Simulation summary

MgZn2O3 in Cm by PBEsol+D3 -> calculated band gap 1.30 eV; vs experiment: MgZn2O3 (alloy, P63mc): band gap 3.99 eV (film, optical transmission)
Cl2N2SbV, 2D slab, in-plane εxx = εyy = +0.8% by LDA -> calculated band gap 0.00 eV
CdMg3Te4 in Cm by PBEsol -> calculated band gap 1.76 eV; vs experiment: CdMg3Te4 (alloy, F-43m): band gap 2.8 eV (film)
AgCuIn2 in P3m1 by PBEsol -> calculated band gap 0.00 eV